Calculated properties

PBEsol run on copper chromium diselenide [R3m, No. 160], at 15 GPa finished: volume = 15.9 Å³/atom [experiment: CuCrSe2 (R3m) at ambient pressure: volume 18.89 Å³/atom (diffraction)]